Computed values

r²SCAN+D3(BJ)-ATM predicts that tetragonal ordered Sr0.5Ca0.5Zr0.5Ti0.5O3 [No. 112] (uniaxial strain ε = -1% along [001]) (remark: doubtful) has an electron effective mass m* of 1.23 m₀.
PET-OMat-S (machine-learned potential) predicts that hexagonal titanium nickel silicide (TiNiSi) [No. 189] has a V/N of 13.2 Å³/atom. As measured, TiNiSi (Pnma) has a volume of 13.19 Å³/atom (diffraction).
PET-OMat-S (machine-learned potential) gives rhombohedral In4Al3P3As4 [No. 160] (-1% (0001) biaxial strain) a V/N of 25.2 Å³/atom.
GFN1-xTB (tight binding) predicts that trigonal B6As5N [No. 157] has an incompressibility of 181 GPa.
LDA gives ZnSn3O4 [P4mm] a harmonic mean of the directional hole effective masses of 0.937 m₀.
PET-OMat-S (machine-learned potential) predicts that rhombohedral scandium bismuth iron oxide (ScBi2FeO6) [No. 146] (remark: not the ground state; without LO-TO splitting) has a top zone-centre optical mode of 631 cm⁻¹.
GGA-PBE predicts that rhombohedral lead ruthenium phosphide (PbRuP2) [No. 160] (under an applied pressure of 8 GPa) has a near-Fermi-level density of states (DOS, window half-width ≈ 0.2 eV) of 0.568 states/eV per atom and a ⟨v_F⟩ of 4.623 10⁵ m/s.
r²SCAN gives cubic intermetallic NiCu3 [No. 221] an incompressibility of 179 GPa.
r²SCAN predicts that monoclinic potassium iron chloride (KFeCl4) [No. 14] (non-spin-polarized) has a V/N of 27.0 Å³/atom. As measured, KFeCl4 (P21) has a volume of 29.37 Å³/atom (293 K, diffraction).
GGA-PBE gives monoclinic ruthenium nickel germanide (RuNiGe2) [No. 4] a formation enthalpy of -0.27 eV per atom.
optB88-vdW predicts that orthorhombic ordered Sr3Sn0.5Ge0.5O [No. 51] (Pmma atomic arrangement with 33% mixed pairs) (remark: doubtful: it includes the strain energy of another functional's geometry) has a formation enthalpy of -1.81 eV per atom.
HSE gives orthorhombic silver copper oxide (AgCuO) [No. 67] (uniaxial ε_[001] = +3.6%, ε_⊥ = 0) (remark: doubtful: the step to a band edge, which was taken from another method's bands, may not hold here) a theoretical lowest direct bandgap of 1.497 eV.
r²SCAN gives cubic iridium silicide (IrSi2) [No. 225] (uniaxial strain ε = -2.4% along [001]) a lowest q = 0 optical phonon frequency ν_opt (minus sign if imaginary) of 271.0 cm⁻¹.
RPBE gives tetragonal ScSi2NbO8 [No. 119] (+3.6% biaxial (001) strain at constant perpendicular cell length) a harmonic mean of the directional hole effective masses of 2.330 m₀.
PBE+D3(BJ) gives monoclinic MoSeS [No. 12] (remark: doubtful) an electron effective mass m* of 0.55 m₀.
PET-OMAD-S (machine-learned potential) gives orthorhombic AlBSb2 [No. 38] (remark: doubtful: it includes the strain energy of another functional's geometry) a formation enthalpy of 0.64 eV per atom.
rev-vdW-DF2 gives tetragonal GeO [No. 129] a theoretical lowest direct bandgap of 1.891 eV.
PBE+D2 gives cubic zirconium silicide (ZrSi) [No. 216] a formation enthalpy of 0.61 eV per atom. Measurements on ZrSi (FeB type, Pnma) find a formation enthalpy of -37 kcal/mol (298 K).
PET-OMAD-S (machine-learned potential) predicts that MnP-type PtSi has a V/N of 14.9 Å³/atom. Experimentally, it has a volume of 14.79 Å³/atom (diffraction).
GGA-PBE gives Ga3Sc2InN6 [P3m1] an electron effective mass m* of 0.27 m₀.
LDA predicts that tetragonal SbTe4 [No. 124] (remark: without LO-TO splitting) has a top zone-centre optical mode of 153 cm⁻¹.
HSE predicts that Zr3TiO6Se2 [Pm] has a theoretical lowest direct bandgap of 2.126 eV.
SevenNet-l3i5 (machine-learned potential) predicts that rhombohedral yttrium scandium nitride (Y2Sc3N5) [No. 166] has a C44 of 117.3 GPa.
GGA-PBEsol predicts that BaSrMn2O6 [P-6m2] has an a-axis lattice constant of 5.550 angstrom, a c of 4.834 angstrom, a calculated density of 5.548 g/cm3 and a nearest-neighbor distance averaged over all atoms of 2.074 angstrom.